Simulation summary

HSE06 predicts that the (010) surface of InAl2P3 (Imm2) (11.9 Å film) has an electron affinity (EA) of 4.24 eV. PBEsol predicts that a 2D slab of Ga6Te2Se3S has an electron affinity (EA) of 4.11 eV. PW91 predicts that the (001) surface plane of tin(IV) sulfide (#227) (10.6 Å thick) has an electron affinity (EA) of 5.15 eV. In experiments on SnS2 (2H polytype, hexagonal layered, P-3m1), the electron affinity is 4.16 eV (single crystal, (001) face, 300 K, IPES and XPS secondary electron cut-off). r2SCAN gives the (11-20) surface plane of TaGe2Sb (#160) (3.7 Å thick) an electron affinity (EA) of 4.39 eV.